Calculated properties

- rhombohedral Al5Zn3 [#166]: DFT (LDA) density of states within about 0.4 eV of the Fermi energy 0.346 states/eV per atom
- rhombohedral Ag3AsS3 [#161]: DFT (r2SCAN) unit cell dimension a 10.71 angstrom, c 9.160 angstrom, D_calc 5.415 g/cm3, mean nearest-neighbor separation 2.349 angstrom, mean bond length at the As site for 3-fold coordination 2.284 angstrom [experimental value: a = 10.79, c = 8.69 Å (proustite), density 5.53 g/cm³]
- Al2AsSb [R-3m], neutral Al vacancy, 28-atom cell: GAM density of states within about 0.4 eV of the Fermi energy 0.376 states/eV per atom
- tetragonal Ru3Ta5 [#123], Sc on the Ta site (ScTa) (site 3 of 3), 1 in 20: DFT (PBEsol) ΔE_sub -0.65 eV
- Ni2Zn3Sn2 [P63/mmc]: DFT (r2SCAN) density of states within about 0.4 eV of the Fermi energy 0.263 states/eV per atom
- orthorhombic ordered Mg0.5Cd0.5B2 [#47]: SevenNet-0 (machine-learned potential) enthalpy of mixing ΔH_mix from the P6/mmm end members MgB2 and CdB2 -6.947 meV per atom
- tetragonal Pt8Fe [#139]: MEAM (force field) average volume per atom 14.7 Å³ per atom
- hexagonal BaBr2 [#189], (10-10) slab, 7.3 Å film: hybrid DFT (HSE06) E_vac − E_CBM 2.35 eV
- monoclinic ZrHf2S4Se2 [#8], sheet, 2 layers: r2SCAN+rVV10 (remark: doubtful) electron band mass 0.44 m_0
- α-Cr, (3 1 1) slab, 11.5 Å film: DFT (PBEsol) vacuum work function 4.16 eV [experimental value: Cr (Im-3m): work function 4.5 eV]
- orthorhombic InCu2Ca [#51], (0 0 1) slab, 14.3 Å film: HISS density of states within about 0.2 eV of the Fermi energy 0.376 states/eV per atom
- monoclinic Cu9Hf2Sc [#12], Pd on the Cu site (PdCu) (site 3 of 3), 1 in 27: hybrid DFT (HSE06) (remark: doubtful: it includes the strain energy of another functional's geometry) ΔE_sub -1.08 eV